{"formula": "Nb5V", "sg": "C2/m", "case": "(100) surface, 4.8 Å film", "xc": "r2SCAN", "mean nearest-neighbour distance [Å]": 2.666, "z_max − z_min of the slab's atomic positions [Å]": 2.817, "minimum interatomic distance [Å]": 2.649}
{"formula": "Na5PO4Te", "sg": "P4/nmm", "xc": "mBJ", "electron effective mass [m_e]": 0.52}
{"formula": "Ir2 Si1 (311)", "sg": "Fm-3m", "case": "11.8 Å slab", "xc": "r2SCAN", "density of states N(E) averaged over approximately E_F ± 0.2 eV [states/eV per atom]": 0.801}
{"formula": "Cu3 P1 Se4", "sg": "I-42m", "case": "Sn_P center, site fraction 1/5", "xc": "r2SCAN+D3(BJ)", "substitutional energy [eV]": -1.00}
{"formula": "Cr1 Fe1 Ga1 V1", "sg": "F-43m", "case": "In_Ga center, site fraction 1/8", "xc": "PBEsol", "remark": "doubtful", "density of states N(E) averaged over approximately E_F ± 0.4 eV [states/eV per atom]": 0.739, "degree of spin polarisation around E_F [%]": -66.21, "cell spin magnetic moment [μ_B]": 15.5, "largest local magnetic moment (spin contribution) [μ_B]": 1.635}
{"formula": "NbTe5", "sg": "Cmcm", "case": "sheet, 2 layers", "xc": "SCAN+rVV10", "computed E_g [eV]": 0.00}
{"formula": "In3 Mg3 Pd1 Rh2", "sg": "P-62m", "case": "Cu_Rh center, site fraction 1/6", "xc": "r2SCAN", "a-axis length [Å]": 7.628, "cell parameter along the c axis [Å]": 3.166, "average nearest-neighbor distance at the 11-coordinate dopant site [Å]": 2.892, "volume change per atom [%]": 0.219}
{"formula": "Co2 Ga3 Ni1 (110)", "sg": "P4/mmm", "case": "7.9 Å slab", "xc": "r2SCAN", "work function Φ [eV]": 4.73}
{"formula": "ordered Ga0.5Al0.5As", "sg": "Imm2", "xc": "LDA", "computed E_g [eV]": 0.00}
{"formula": "Al3 As1 B1 P3", "sg": "Pmm2", "xc": "PBEsol", "isotropic aggregate V_P [km/s]": 7.525, "polycrystalline transverse sound velocity [km/s]": 4.229, "elastic Debye temperature θ_D [K]": 528.7}
{"formula": "MoRuIr6Co4", "sg": "P-1", "xc": "LDA", "density of states N(E) averaged over approximately E_F ± 0.4 eV [states/eV per atom]": 1.217, "degree of spin polarisation around E_F [%]": -3.15, "largest local magnetic moment (spin contribution) [μ_B]": 0.373}
{"formula": "Cs2OsO2Cl4", "sg": "I4/mmm", "xc": "PBEsol", "hole effective mass (harmonic mean over directions) [m_e]": 2.612}
{"formula": "C1 Ga1 Ti2 (11-20)", "sg": "R3m", "case": "7.6 Å slab", "xc": "r2SCAN", "specific surface energy [J m-2]": 2.44}
{"formula": "Ga1 Ir1 O6 Sr1", "sg": "P312", "xc": "PBEsol", "remark": "without LO-TO splitting", "highest optical phonon frequency at Γ [cm⁻¹]": 732}
{"formula": "Mg1 Ni1 Sc1 (10-10)", "sg": "P-62m", "case": "12.1 Å slab", "xc": "HSE06", "remark": "doubtful: it includes the strain energy of another functional's geometry", "specific surface energy [J m-2]": 1.20}
{"formula": "CoGe2", "sg": "Fm-3m", "xc": "SOGGA11", "density of states N(E) averaged over approximately E_F ± 0.4 eV [states/eV per atom]": 0.566}
{"formula": "Ag1 Al4 Co2 Ir1 (11-20)", "sg": "R-3m", "case": "8.4 Å slab", "xc": "PBEsol", "work function Φ [eV]": 4.90}
{"formula": "Hf6 N7 Zr1", "sg": "C2/m", "case": "S_N center (site 3 of 4), site fraction 1/21", "xc": "r2SCAN", "a-axis length [Å]": 5.591, "cell parameter along the b axis [Å]": 3.228, "cell parameter along the c axis [Å]": 18.60, "average nearest-neighbor distance at the 6-coordinate dopant site [Å]": 2.498, "volume change per atom [%]": 2.311}
{"formula": "Bi2 Mg2 Sr1", "sg": "P-1", "case": "Ca_Sr center, site fraction 1/5", "xc": "r2SCAN", "computed widest band gap in the vicinity of the Fermi level [eV]": 0.432, "computed energy of the lowest unoccupied state relative to the highest occupied state [eV]": 0.432}
{"formula": "N5 Ti2 V1 Zr2", "sg": "R-3m", "case": "Vac_Ti^{×} center, relative to the pure elements, supercell of 40 atoms", "xc": "r2SCAN", "ΔE_f [eV]": 3.21}
{"formula": "Mn2AlB2 MAB phase", "sg": "Cmmm", "xc": "MS-B86bl", "density of states N(E) averaged over approximately E_F ± 0.4 eV [states/eV per atom]": 0.433, "degree of spin polarisation around E_F [%]": 0.47, "largest local magnetic moment (spin contribution) [μ_B]": 0.234, "observed": "ordered moment = 0.71 μB (for Mn, 1.6 K, neutron powder diffraction)"}
{"formula": "Al4 Mo2 Nb1 Pt4", "sg": "Cm", "case": "V_Pt^{×} center (next to 2 Al, 2 Mo, 2 Nb and 6 Pt), relative to the pure elements, supercell of 33 atoms", "xc": "vdW-DF3-opt1", "remark": "doubtful: it includes the strain energy of another functional's geometry", "ΔE_f [eV]": 2.24}
{"formula": "Cl6 Li1 Na2 Sc1", "sg": "R3", "case": "Cd_Na center (site 2 of 2), site fraction 1/6", "xc": "r2SCAN50", "computed widest band gap in the vicinity of the Fermi level [eV]": 4.170, "computed energy of the lowest unoccupied state relative to the highest occupied state [eV]": 3.599, "cell spin magnetic moment [μ_B]": 1, "largest local magnetic moment (spin contribution) [μ_B]": 0.413}
{"formula": "Al3 Au1 Ca3 Ge2", "sg": "P31m", "case": "V_Al^{×} center, relative to the pure elements, supercell of 27 atoms", "xc": "r2SCAN", "ΔE_f [eV]": 1.29}
{"formula": "Cu1 Mg4 O5", "sg": "I4/mmm", "case": "Sb_Cu center, site fraction 1/5", "xc": "r2SCAN", "substitutional energy [eV]": 0.13}
{"formula": "Mn1 Mo1 V6", "sg": "P4/mmm", "xc": "HSE06", "volume [A^3/atom]": 12.9}
{"formula": "perovskite LaLuO3", "case": "Hf_Lu center, site fraction 1/8", "xc": "DD-RSH-CAM", "computed widest band gap in the vicinity of the Fermi level [eV]": 5.690, "computed energy of the lowest unoccupied state relative to the highest occupied state [eV]": 1.871, "cell spin magnetic moment [μ_B]": 1, "largest local magnetic moment (spin contribution) [μ_B]": 0.296, "observed": "LaLuO3 (Pnma): optical gap = 5.6 eV (at an unstated temperature, on a single crystal)"}
{"formula": "Ba1 Mo1 O3", "sg": "P6_3/mmc", "case": "V_Ba^{×} center (site 1 of 2), supercell size: 40 atoms", "xc": "r2SCAN", "mean outward relaxation of the nearest neighbours around the defect [Å]": 0.038, "largest displacement magnitude among host-lattice atoms [Å]": 0.093}
{"formula": "Al4 Co1 Ge2 Sc2 (100)", "sg": "I4/mmm", "case": "8.0 Å slab", "xc": "r2SCAN", "computed E_g [eV]": 0.00}
{"formula": "KNa2Au3As2", "sg": "R-3m", "case": "neutral As vacancy, 32-atom cell, from the pure elements", "xc": "PBEsol", "ΔE_f [eV]": 1.74}
{"formula": "Au1 Cl3 Fr4", "sg": "Cmmm", "case": "V_Au^{×} center, supercell size: 32 atoms", "xc": "r2SCAN+rVV10", "cell spin magnetic moment [μ_B]": 1, "largest local magnetic moment (spin contribution) [μ_B]": 0.022}
{"formula": "Ag2 Ge1 Hg1 Se4 (100)", "sg": "I-42m", "case": "11.8 Å slab", "xc": "vdW-DF-C09", "electron affinity χ [eV]": 5.01}